cadmium chloride (#115), sheet, 5 layers; PBE+D3(BJ); hole mass (harmonic mean over directions) 1.155 m_e
ordered AlAs0.75P0.25 (#215); WC; hole mass (harmonic mean over directions) 0.257 m_e
Bi1 Sb3 Se4 Te2 (#6), sheet, 1 layer; PBE+D3(BJ) (remark: doubtful); hole mass (harmonic mean over directions) 0.826 m_e
germanane (germanium monohydride) (#164); r2SCAN+rVV10; hole mass (harmonic mean over directions) 0.134 m_e
MgZnAl4O8 (F-43m); r²SCAN (remark: doubtful); hole mass (harmonic mean over directions) 1.103 m_e
Ge2 Si9 Sn1 (#8); GGA-PBEsol (remark: doubtful: the gap is so narrow that the bands may be inverted); hole mass (harmonic mean over directions) 0.191 m_e
YSc4N5 (I4/m); r²SCAN; hole mass (harmonic mean over directions) 0.357 m_e
In1 N3 Sc2 (#71); GGA-PBEsol (remark: doubtful); hole mass (harmonic mean over directions) 0.589 m_e
CdI2-type germanium diiodide (#164); GGA-PBE (remark: doubtful); hole mass (harmonic mean over directions) 0.892 m_e
Cd9 Hg1 S12 Zn2 (#8); r²SCAN; hole mass (harmonic mean over directions) 0.403 m_e; energy of mixing from Cd3ZnS4 and Cd3HgS4 in the Cm structure -3.261 meV/atom
Pb1 S6 Si2 Sn1 (#146); GGA-PBEsol; hole mass (harmonic mean over directions) 0.511 m_e
ordered W0.75Mo0.25STe0.5Se0.5 (#6); LDA; hole mass (harmonic mean over directions) 1.024 m_e
ordered Mg0.25Zn0.5Hg0.25Se (#25); LDA (remark: doubtful); hole mass (harmonic mean over directions) 0.541 m_e
ordered Sn0.5Si0.375Ge0.125O2 (#44); GGA-PBE; hole mass (harmonic mean over directions) 1.561 m_e; highest zone-centre vibration of the computed cell 823.7 cm⁻¹
ordered In0.75Ga0.25Se0.625S0.375, sheet; GGA-PBE; hole mass (harmonic mean over directions) 4.279 m_e; energy of mixing from In8Se5S3 and Ga8Se5S3 as such sheets 11.62 meV/atom
InAlO3 (R3c); RPBE; hole mass (harmonic mean over directions) 2.687 m_e
ordered Na0.5Li0.5TaO3 (#146); GGA-PBE; hole mass (harmonic mean over directions) 2.785 m_e; shear modulus (Hill average) 75.31 GPa; Young's modulus (Hill average) 184.1 GPa; elastic constant C11 216.6 GPa; elastic constant C12 43.21 GPa; elastic constant C13 62.12 GPa
epsilon-gallium selenide; PBE+D3(BJ); hole mass (harmonic mean over directions) 0.205 m_e [observed: hole mass 1.1 m_e (epsilon (AB stacking), in the basal plane, 85 K, ARPES)]
As7 S12 Sb1 (#6); PBE+D3(BJ) (remark: doubtful); hole mass (harmonic mean over directions) 0.693 m_e
ordered W0.5Mo0.5Te2 (#51); r²SCAN (remark: doubtful); hole mass (harmonic mean over directions) 0.597 m_e
ordered Na2Sr0.5Ca0.5V4O12 (#89); GGA-PBEsol (remark: doubtful); hole mass (harmonic mean over directions) 4.000 m_e
Ge1 In2 O7 Si1 (#74); PBE+D3(BJ); hole mass (harmonic mean over directions) 4.375 m_e
silicon disulfide (#14); r2SCAN+rVV10; hole mass (harmonic mean over directions) 1.398 m_e
ordered InGaMg0.5Cd0.5O4 (#8); LDA (remark: doubtful); hole mass (harmonic mean over directions) 3.697 m_e